compound	space group	system	theory	remark	result	experiment
MgAu2SnTe4	I-4	-	SevenNet-l3i5 (machine-learned potential)	-	formation enthalpy -0.30 eV atom⁻¹	-
MgZnPb2As4	I-4	[100] axis strained uniaxially by +2.4%	DFT-HSE06	-	strain energy per atom 2.425 meV per atom; uniaxial stress σ (positive in tension) 1.013 GPa	-
Fe2Pd4CuPt	Cmmm	at 16 GPa	DFT-PBEsol	-	cell volume per atom 12.8 Å3/atom	-
Hf2InC	R3m	-	PET-OMAD-S (machine-learned potential)	-	wavenumber of the lowest-lying optical phonon at the Brillouin zone centre (negative if imaginary) 72.69 cm^-1	-
TiS3	Cmcm	-0.75% biaxial strain in the (010) plane	PBEsol+DMFT	-	max. long-lived d moment (PM state) 0.075 Bohr magnetons; maximum instantaneous local moment of a d shell 1.487 Bohr magnetons	-
Hf2Ir6C	Fm-3m	-	DFT-r2SCAN	-	density of states within about 0.2 eV of the Fermi energy 0.403 states/eV per atom	-
MgLa2TiO6	R-3	-	DFT-HSE06	-	calculated smallest direct gap 5.093 eV	-
cubic AuCaBi	-	-	SCAN	-	cell volume per atom 26.8 Å3/atom	volume = 26.80 Å³/atom (diffraction)
AgBiS	Pnma	-	DFT-HSE06	-	calculated smallest direct gap 0.598 eV	-
PtPd2In	P4/mmm	-	PET-OMAD-S (machine-learned potential)	without LO-TO splitting	highest Γ-point phonon frequency 197 cm^-1	-
LiYSn2	I4/mmm	-	DFT-HSE06	-	wavenumber of the lowest-lying optical phonon at the Brillouin zone centre (negative if imaginary) 82.02 cm^-1	-
Ti3Ru2Zn	P4/mmm	-	DFT-PBEsol	without LO-TO splitting	highest Γ-point phonon frequency 336 cm^-1	-
Sr8RuIr3	Pm-3m	[111] axis strained uniaxially by +1%	HISS	-	cell volume per atom 31.7 Å3/atom	-
Zr2VMo3N6	P312	-	DFT-PBEsol	without LO-TO splitting	highest Γ-point phonon frequency 635 cm^-1	-
NbNiSi	P63mc	-	SOGGA	-	formation enthalpy -0.68 eV atom⁻¹	-
Al6P5As	P-4m2	[001] axis strained uniaxially by -1.6%	DFT-PBEsol	-	wavenumber of the lowest-lying optical phonon at the Brillouin zone centre (negative if imaginary) 77.10 cm^-1; Tr(κ_L)/3 at 300 K 41.62 W/m·K; κ_L perpendicular to c at 300 K 47.99 W/m·K; c-axis κ_lat at 300 K 28.88 W/m·K; directionally averaged lattice thermal conductivity at 300 K without isotope scattering 41.62 W/m·K	-
AgSn2Te3	Immm	[010] axis strained uniaxially by +3%	DFT (LDA)	-	density of states within about 0.2 eV of the Fermi energy 0.372 states/eV per atom; strain energy per atom 8.301 meV per atom; uniaxial stress σ (positive in tension) 3.009 GPa	-
Mg3Pd6AgAu2	C2/m	-	DFT-PBEsol	-	bulk elastic modulus 143 GPa	-
TeSe2	C2/m	[001] axis strained uniaxially by -1%	optB88-vdW	-	cell volume per atom 28.7 Å3/atom	-
LiAlS2	P63/mmc	-	DFT-PBEsol	-	wavenumber of the lowest-lying optical phonon at the Brillouin zone centre (negative if imaginary) -161.2 cm^-1; average high-frequency dielectric constant 5.134; static refractive index n(0) averaged over directions 2.266; linear birefringence (e-ray index minus o-ray index) -0.315	-
Ba2ZnH6	P-3m1	-	SevenNet-0 (machine-learned potential)	-	second-order elastic constant C44 12.95 GPa; Hill-averaged Poisson ratio 0.301; longitudinal sound velocity v_l (polycrystalline) 3.694 km s⁻¹; shear sound speed (polycrystalline) 1.972 km s⁻¹; Debye temperature from elastic constants 272.3 K	-
Si2Al	P4/mmm	-	MACE-MPA-0 (machine-learned potential)	-	cell volume per atom 15.8 Å3/atom	-
In5As3S2O	Pmm2	-	SevenNet-l3i5 (machine-learned potential)	-	Debye temperature from elastic constants 183.2 K	-
InAlSe3	Cc	-	rev-vdW-DF2	doubtful: it includes the strain energy of another functional's geometry	formation enthalpy -0.67 eV atom⁻¹	-